HSE06@PBE run on CuPt-ordered AlGaAs2, (11-20) face, t_film = 4.0 Å finished: IP = 5.8 eV
DFT-r2SCAN run on CsCl-type KCl, (110) face, t_film = 16.3 Å finished: IP = 5.9 eV; vs lab value: KCl (phase not stated): ionisation energy 8.6 eV (valence band below vacuum level, electron absorption)
DFT (LDA) run on ZrHfO4 (#88), (110) face, t_film = 7.2 Å finished: IP = 6.2 eV
DFT-HSE06 run on wurtzite CuCl (P63mc), (11-20) surface, 7.7 Å film finished: IP = 6.3 eV
HSE06@PBE run on Al2CTe (#160), (11-20) face, t_film = 7.3 Å finished: IP = 5.1 eV
DFT (LDA) run on ZnMnBr4 (#10), 2D slab, 2-layer slab finished: IP = 6.0 eV
DFT-PBE run on diamond cubic Si (#227), (111) face, 12.6 Å film with H-terminated surfaces finished: IP = 4.8 eV
DFT-PBE run on GeSnSTe (#160), (11-20) face, t_film = 6.3 Å finished: IP = 4.8 eV
AM05 run on zinc-blende InSb (F-43m), (110) surface, 14.1 Å film finished: IP = 4.5 eV; vs lab value: ionisation energy 4.77 eV (single crystal, (110) face, 300 K, p-type, 5e14 cm-3, photoelectric emission)
DFT-r2SCAN run on SiGeC2 (#115), (100) face, 4.7 Å film with H-terminated surfaces finished: IP = 5.1 eV
DFT-HSE06 run on AlScN2 (#123), (110) face, t_film = 19.3 Å finished: IP = 4.2 eV
DFT-PBEsol run on Cu2O (#224), (111) face, t_film = 4.9 Å finished: IP = 5.2 eV; vs lab value: ionisation energy 5.78 eV ((111) face, 90 K, 6 eV laser photoemission)
DFT-PBEsol run on Zn2PBr, 2D slab (remark: doubtful) finished: IP = 4.3 eV
DFT-HSE06 run on galena (PbS), (001) face, t_film = 12.0 Å finished: IP = 4.9 eV; vs lab value: PbS (Fm-3m): ionisation energy 5 eV (photoemission threshold)
PBE+D3(BJ) run on Cd2CaP2 (#164), (11-20) face, t_film = 4.3 Å finished: IP = 4.7 eV
DFT-r2SCAN run on GeSiO4 (#113), (001) face, t_film = 5.6 Å finished: IP = 8.5 eV
DFT-r2SCAN run on ZrTiO4 (Pmn21), (100) surface, 5.8 Å film finished: IP = 7.9 eV
DFT-PBE run on arsenopyrite-type FeSbS, (010) face, t_film = 5.8 Å (remark: doubtful) finished: IP = 4.8 eV
PBE+D3(BJ) run on Sb2Se2Te (#160), 2D slab, 1L (remark: doubtful) finished: IP = 5.4 eV
DFT-PBEsol run on β-TaNO (P21/c), (001) surface, 7.7 Å film finished: IP = 7.0 eV
DFT-HSE06 run on GeS, 2D slab finished: IP = 5.5 eV
PBE0@PBE run on GeSi5 (#156), (11-20) face, 7.8 Å film with H-terminated surfaces finished: IP = 5.4 eV
optB88-vdW run on In2PAs (P3m1), (11-20) surface, 8.4 Å film finished: IP = 5.3 eV
DFT-PBE run on CdCl2, neutral V_Cl in a sheet, calculated in a cell of 36 atoms (remark: doubtful) finished: IP = 5.2 eV